With DFT-PBEsol, we obtain for V<sub>3</sub>PtZn<sub>8</sub> [P4/mmm] (remark: not the ground state) a calculated E<sub>g</sub> of 0.00 eV.
Calculations on CdZnW<sub>2</sub>O<sub>8</sub> [P2] ((100) plane strained biaxially by +3%) with DFT-HSE06 yield a calculated E<sub>g</sub> of 4.26 eV.
With GW (G0W0@PBE), we obtain for cubic SrTiO3 [Pm-3m] (+1.6% biaxial strain in the (110) plane) a calculated E<sub>g</sub> of 3.14 eV. In the lab, unstrained SrTiO3 (cubic perovskite, Pm-3m) shows a band gap of 3.2 eV.
Calculations on Li3PSeS3 [Aem2] with DFT-PBE yield an atomic volume of 20.7 Å³ per atom.
With DFT-PBEsol, we obtain for GeSb<sub>2</sub>Te<sub>4</sub> (GST124) [I-4m2] (at 2 gigapascals) a lattice parameter a of 5.947 Å, a c-axis lattice parameter of 11.69 Å, a density of 6.639 g/cc, a mean distance to the closest neighbouring atom of 2.926 Å, a shortest bond length from Sb to its first coordination sphere of 2.974 Å and a d<sub>max</sub> from Sb to its first coordination shell of 3.039 Å. Experiment gives GeSb2Te4 (stable, layered, R-3m) at ambient pressure a density of 6.467 g/cm³ (calculated from lattice parameters).
Calculations on TaNbRu<sub>2</sub>Co<sub>2</sub> [Imm2] (-1.5% uniaxial deformation along [010]) with AM05 yield a density of electronic states g(E) within roughly 0.2 eV on either side of the Fermi level of 1.363 states/eV per atom.
With PBE+D3(BJ), we obtain for Rb<sub>2</sub>KInF<sub>6</sub> [Fm-3m] (remark: doubtful: it includes the strain energy of another functional's geometry) a ΔH<sub>f</sub> of -2.78 eV/atom.
With DFT-PBE, we obtain for TaAs (tantalum arsenide) [P-6m2] (remark: without LO-TO splitting) a top zone-centre optical mode of 241 cm^-1. Experiment gives TaAs (non-centrosymmetric body-centred tetragonal, I41md) a highest zone-centre phonon of 260.9 cm⁻¹ (single crystal, 300 K, polarized Raman scattering).
With DFT-PBEsol, we obtain for CoNiCu<sub>2</sub> [Pmmm] a net magnetization of 0.51 μB/atom.
With PW91, we obtain for CdZnS2 [P3m1] (+3% uniaxial strain along [11-20]) an atomic volume of 23.5 Å³ per atom.
With DFT-PBEsol, we obtain for PbTiO<sub>3</sub> (lead titanium oxide) [Amm2] (at the lattice parameters of BaTiO<sub>3</sub>) (remark: without LO-TO splitting) a top zone-centre optical mode of 569 cm^-1. In the lab, unstrained PbTiO3 (tetragonal perovskite, P4mm) shows a highest zone-centre phonon of 626.8 cm⁻¹ (ceramic, 300 K, unpolarised Raman).
Calculations on GeBi<sub>2</sub>Te<sub>4</sub> [R3m] ((0001) plane strained biaxially by +3%) with optB88-vdW yield an atomic volume of 35.7 Å³ per atom. When unstrained GeBi2Te4 (R-3m) is measured, the volume is 29.61 Å³/atom (diffraction).
With PET-OMat-S (machine-learned potential), we obtain for V<sub>3</sub>MoO<sub>6</sub> [R3] ((0001) in-plane biaxial strain of +2.4%, no out-of-plane cell relaxation) a strain energy of 16.60 meV per atom and a mean biaxial stress (tension positive) of 9.371 GPa.
With DFT-r2SCAN, we obtain for In2ScLaO6 [P-6m2] a ΔH<sub>f</sub> of -2.49 eV/atom.
With r²SCAN+rVV10, we obtain for HfSSe [P3m1] an atomic volume of 23.7 Å³ per atom.
Calculations on In<sub>3</sub>Te<sub>4</sub> [Fd-3m] with DFT-r2SCAN yield an atomic volume of 34.5 Å³ per atom.